Computed values

When ReSTe (F-43m) is calculated with DFT-HSE06, the theoretical smallest valence-to-conduction band gap at the same k-point is 1.150 eV.
We ran HSE06@PBE on NaInSe2 (No. 166) (-2.4% biaxial strain in the (0001) plane) and found that its theoretical smallest valence-to-conduction band gap at the same k-point is 2.077 eV.
When Cu2O (Pn-3m) (-0.5% biaxial strain in the (001) plane) is calculated with PBE0, the theoretical smallest valence-to-conduction band gap at the same k-point is 2.712 eV. As measured, unstrained Cu2O (Pn-3m) has a band gap of 2.0 eV (0 K).
We ran HSE06@PBE on Rb2PtC2 (No. 164) (on the lattice of Cs2PtC2) and found that its theoretical smallest valence-to-conduction band gap at the same k-point is 1.689 eV.
We ran HSE06@PBE on BeSO4 (I-4) (-1.2% biaxial strain in the (001) plane) and found that its theoretical smallest valence-to-conduction band gap at the same k-point is 9.294 eV.
We ran r2SCAN0 on PbTiO3 (No. 99) and found that its theoretical smallest valence-to-conduction band gap at the same k-point is 4.604 eV.
We ran HSE06@PBE on AlBNP (P3m1) (+2.4% biaxial strain in the (0001) plane, other dimensions held) and found that its theoretical smallest valence-to-conduction band gap at the same k-point is 2.001 eV.
We ran PBE+D3 on AlSb (-1.5% biaxial strain in the (110) plane) and found that its theoretical smallest valence-to-conduction band gap at the same k-point is 1.496 eV. Experimentally, unstrained AlSb (F-43m) has a smallest direct gap of 2.22 eV.
We ran DFT-HSE06 on ZrGeC2 (No. 156) and found that its theoretical smallest valence-to-conduction band gap at the same k-point is 2.005 eV.
We ran HSE06@PBE on BAlP2 (No. 156) and found that its theoretical smallest valence-to-conduction band gap at the same k-point is 2.112 eV.
When CdCl2 (Pnnm) (on the lattice of CaCl2) is calculated with DFT-PBEsol, the theoretical smallest valence-to-conduction band gap at the same k-point is 2.014 eV. Experiment gives unstrained CdCl2 (R-3m) a band gap of 6.4 eV (single crystal, near-normal-incidence reflectance).
We ran PBE+D3 on antifluorite Na2S (No. 225) and found that its theoretical smallest valence-to-conduction band gap at the same k-point is 2.620 eV.
We ran DFT-r2SCAN on α-quartz-type BeF2 and found that its theoretical smallest valence-to-conduction band gap at the same k-point is 9.559 eV.
When half-Heusler ScNiSb (F-43m) is calculated with DFT-HSE06, the theoretical smallest valence-to-conduction band gap at the same k-point is 1.660 eV.
When delafossite CuAlO2 (No. 166) is calculated with DFT-PBEsol, the theoretical smallest valence-to-conduction band gap at the same k-point is 2.492 eV.
We ran DFT-PBEsol on NaSbF6 (Fm-3m) (+3% uniaxial strain along [111]) and found that its theoretical smallest valence-to-conduction band gap at the same k-point is 5.231 eV.
When CdCN2 (R-3m) (at 10 GPa) is calculated with HSE06@PBE, the theoretical smallest valence-to-conduction band gap at the same k-point is 3.895 eV.
We ran DFT-HSE06 on TiOS (No. 198) (on the lattice of ZrOS) and found that its theoretical smallest valence-to-conduction band gap at the same k-point is 2.889 eV.
When Si2N2O (No. 36) is calculated with revTPSS, the theoretical smallest valence-to-conduction band gap at the same k-point is 5.197 eV.
When antifluorite Rb2S (Fm-3m) (at 2 GPa) is calculated with DFT-HSE06, the theoretical smallest valence-to-conduction band gap at the same k-point is 3.833 eV.
When tetragonal SrWO4 is calculated with HSE06@PBE, the theoretical smallest valence-to-conduction band gap at the same k-point is 6.213 eV.
When HfSiC2 (R3m) (+2.4% biaxial strain in the (0001) plane) is calculated with DFT-HSE06, the theoretical smallest valence-to-conduction band gap at the same k-point is 2.237 eV.
We ran HSE03 on w-BN (No. 186) (+1.5% shear strain between [1-100] and [0001]) and found that its theoretical smallest valence-to-conduction band gap at the same k-point is 9.668 eV. Measurements on BN (hexagonal (h-BN), P63/mmc) find a smallest direct gap of 6.4 eV (film, 300 K, photocurrent spectroscopy).
We ran PBE0@PBE on GaInN2 (R3m) and found that its theoretical smallest valence-to-conduction band gap at the same k-point is 1.773 eV. Experimentally, In0.5Ga0.5N (alloy, wurtzite, P63mc) has a band gap of 1.75 eV (film, 295 K, optical absorption).
We ran DFT-PBE on NaCl-type NaH and found that its theoretical smallest valence-to-conduction band gap at the same k-point is 4.617 eV.
We ran GW (G0W0 from PBE) on wurtzite AlN (P63mc) (-2.25% biaxial strain in the (0001) plane) and found that its theoretical smallest valence-to-conduction band gap at the same k-point is 6.062 eV. In experiments on unstrained AlN (P63mc), the band gap is 6.02 eV (298 K, direct).
We ran HSE06@PBE on zinc-blende BeS (F-43m) (-0.5% uniaxial strain along [110]) and found that its theoretical smallest valence-to-conduction band gap at the same k-point is 6.796 eV.
When Ga2AlP2As (I-4m2) is calculated with HSE06@PBE, the theoretical smallest valence-to-conduction band gap at the same k-point is 2.200 eV.
We ran PBE0@PBE on cubic BAs (F-43m) (+2.4% biaxial strain in the (001) plane) and found that its theoretical smallest valence-to-conduction band gap at the same k-point is 4.293 eV. As measured, unstrained BAs (zinc blende, F-43m) has a smallest direct gap of 4.12 eV (300 K, spectroscopic ellipsometry).
When half-Heusler TiNiGe is calculated with GW (G0W0 from PBE), the theoretical smallest valence-to-conduction band gap at the same k-point is 2.028 eV.
We ran DFT-HSE06 on Sc2AlN3 (P-3m1) and found that its theoretical smallest valence-to-conduction band gap at the same k-point is 3.045 eV.
When GaN (on the lattice of AlN) is calculated with revPBE+D3(BJ), the theoretical smallest valence-to-conduction band gap at the same k-point is 2.532 eV. As measured, unstrained GaN (P63mc) has a band gap of 3.4 eV (bulk).